According to PBE, cubic C6GePb8Sn (F-43m, no. 216) has a heat of formation of 1.32 eV atom⁻¹.
According to MACE-MPA-0 (machine-learned potential), hexagonal N2VW (P-6m2, no. 187) has a Hill-averaged shear modulus G_H of 152.2 GPa, a Young's modulus (Voigt–Reuss–Hill average) of 399.8 GPa, an elastic stiffness coefficient c11 of 644.6 GPa, an elastic stiffness coefficient c12 of 302.2 GPa, an elastic stiffness coefficient c13 of 190.7 GPa and an elastic stiffness coefficient c33 of 578.5 GPa.
According to r2SCAN, hexagonal CaCuP (P63/mmc, no. 194) (remark: doubtful: the average over energy may be far from the value at the Fermi level itself, and can even change the other way) has an electronic density of states near the Fermi level (within about 0.4 eV) of 0.163 states/eV per atom.
At the r2SCAN level, the (001) surface plane of TiSi2-type titanium digermanide (film thickness 8.8 Å) shows an electronic density of states near the Fermi level (within about 0.2 eV) of 0.857 states/eV per atom.
At the PBE level, a neutral Nb-on-Ta antisite in Li2TaNbO6 (R3) (40-atom cell, from the pure elements) (remark: doubtful) shows a defect formation enthalpy ΔH_f of 0.71 eV.
At the PBE level, the (100) surface plane of monoclinic Al2AsGaN2 (P21, no. 4) (film thickness 15.5 Å) shows a mean nearest-neighbour (NN) spacing of 2.004 angstrom, a film thickness t from the outermost nuclear positions of 14.73 angstrom and a minimum distance between any two atoms of 1.823 angstrom.
At the PBEsol level, the (010) surface plane of orthorhombic sodium cobalt oxide (NaCoO2) (Pmmn, no. 59) (film thickness 8.6 Å) shows a specific surface energy of 0.02 J m-2.
According to PBE+D3, an isolated sheet of tetragonal BiCaFS2 (P4/nmm, no. 129) (1 layer thick) has a direction-averaged hole mass m_h (harmonic mean) of 0.082 m_0.
At the HSE06 level, triclinic HfO8SnZr2 (P-1, no. 2) (remark: doubtful: it includes the strain energy of another functional's geometry) shows an energy of mixing ΔE_mix (reference states: HfZr3O8 and HfSn3O8, both in space group C2/m) of 11.96 meV per atom.
At the AM05 level, orthorhombic B2NbTa (Amm2, no. 38) shows a calculated band gap E_g of 0.00 eV.
According to LDA, the (001) surface of SC16 GaAs (Pa-3) (3.5 Å film) has a calculated E_g (direct) of 1.879 eV. Measurements on bulk GaAs (F-43m) find a band gap of 1.42 eV (300 K).
At the LDA level, monoclinic HfO14Si2Y4Zr (Cm, no. 8) shows a heat of formation of -3.71 eV atom⁻¹.
According to PBE, the (010) surface of FeNiB2 (Amm2) (5.8 Å film) has a net magnetization of 0.34 Bohr magnetons per atom.
According to HSEsol, a neutral O vacancy defect (Vac_O) (site 5 of 5) in monoclinic K2NbO6Ta (Pm, no. 6) (30-atom supercell) (remark: doubtful: the moment doesn't fit the electron count, so bands are partly filled on this k-mesh) has a calculated widest band gap in the vicinity of the Fermi level of 2.637 eV, a calculated ε(lowest unoccupied) − ε(highest occupied) of 0.000 eV, a total magnetization of the cell of 0.755 μB and a maximum local spin moment of 0.144 μB. Experimentally, undoped KTa0.5Nb0.5O3 (alloy) has a band gap of 3.6 eV.
According to r2SCAN+SOC, a Sb-on-Mo substitution (Sb_Mo) in hexagonal MoN2V (P-6m2, no. 187) (substitution level 1/8) (remark: doubtful: the average over energy may be far from the value at the Fermi level itself, and can even change the other way) has an electronic density of states near the Fermi level (within about 0.4 eV) of 0.499 states/eV per atom.
At the LDA level, the (10-10) surface of Mo3CrN4 (P-3m1) (12.3 Å film) (remark: doubtful) shows an electronic density of states near the Fermi level (within about 0.2 eV) of 0.613 states/eV per atom.
According to PBE, orthorhombic CdS2SeZn2 (Imm2, no. 44) has a heat of formation of -0.72 eV atom⁻¹.
At the r2SCAN level, a Cl-on-N substitution (Cl_N) (site 2 of 4) in hexagonal MoN7W6 (P-6m2, no. 187) (doped with 14.3% chlorine) shows an electronic density of states near the Fermi level (within about 0.4 eV) of 0.469 states/eV per atom.
According to PBEsol, V substituting for Ti (site 1 of 4) in Ti6CN5 (P2/m) (8.33% V) has an electronic density of states near the Fermi level (within about 0.4 eV) of 0.399 states/eV per atom.
According to PBEsol, hexagonal H3O3Y has a cell length a of 6.227 angstrom, a unit-cell parameter c of 3.490 angstrom, a ρ of 3.965 g/cm³, a mean nearest-neighbour (NN) spacing of 1.180 angstrom and a mean interatomic distance between yttrium and its 15 nearest neighbouring atoms of 2.532 angstrom. In experiments on it, a = 6.24, c = 3.53 Å (Y(OH)3 type) and the density is 3.81 g/cm³ (hexagonal).
According to PET-OMat-S (machine-learned potential), a Ru-on-Ir substitution (Ru_Ir) in gamma-brass Ir2Zn11 (substitution level 1/4) has a substitutional energy of 0.51 eV.
At the PBE level, the (010) surface plane of orthorhombic AsClFe (Pmn21, no. 31) (film thickness 17.2 Å) (remark: doubtful) shows a calculated band gap E_g of 0.18 eV.
At the MACE-MPA-0 (machine-learned potential) level, orthorhombic Si2TiZr (Pmn21, no. 31) (remark: without LO-TO splitting) shows a highest Γ-point phonon frequency of 367 cm^-1.
According to r2SCAN, rhombohedral BBe2CsF2O3 (R32, no. 155) has a calculated widest band gap in the vicinity of the Fermi level of 6.742 eV and a calculated ε(lowest unoccupied) − ε(highest occupied) of 6.742 eV. Experiment gives it an optical gap of 8.23 eV (UV absorption edge).
According to LDA, a neutral Ga vacancy defect (Vac_Ga) in trigonal AlGaN2 (P3m1, no. 156) (vs. pure elements, 36 atoms/cell) has a defect formation enthalpy ΔH_f of 8.16 eV.
At the rev-vdW-DF2 level, Ge2SSe (P21/m) shows a direction-averaged hole mass m_h (harmonic mean) of 0.472 m_0.
At the HSE06@PBE level, the (10-10) surface plane of 2H-zinc monosulfide (film thickness 9.8 Å) shows a calculated E_g (direct) of 3.517 eV. Experiment gives bulk ZnS (2H, P63mc) a band gap of 3.91 eV (2 K, gap at Gamma).
According to PBEsol, an Al-on-Si substitution (Al_Si) (next to 2 Ge and 6 Pt) in monoclinic GePt2Si (Pm, no. 6) (doped with 25% aluminum) has a cell length a of 5.627 angstrom, a b-axis lattice constant of 7.334 angstrom, a unit-cell parameter c of 6.034 angstrom, a ⟨d_NN⟩ (dopant site, 8-fold coordination) of 2.668 angstrom and a per-atom volume change ΔV/V_0 of 0.109 %.
According to MACE-MPA-0 (machine-learned potential), monoclinic CaCo4Si4Zr (C2/m, no. 12) has a Hill-averaged shear modulus G_H of 80.70 GPa and a Young's modulus (Voigt–Reuss–Hill average) of 205.7 GPa.
According to r2SCAN, a neutral As vacancy defect (Vac_As) in monoclinic AsB5N2P2 (Cm, no. 8) (vs. pure elements, 40 atoms/cell) (remark: doubtful: it includes the strain energy of another functional's geometry) has a defect formation enthalpy ΔH_f of 2.96 eV.
At the PBE level, orthorhombic hafnium titanate (HfTiO4) (Pmmm, no. 47) shows a V/N of 11.6 Å3/atom.
At the rev-vdW-DF2 level, the (10-10) surface of WN (P63mc) (7.6 Å film) shows an E_vac − E_F of 4.62 eV. In experiments on WN (phase not stated), the work function is 5 eV (capacitor top electrode material).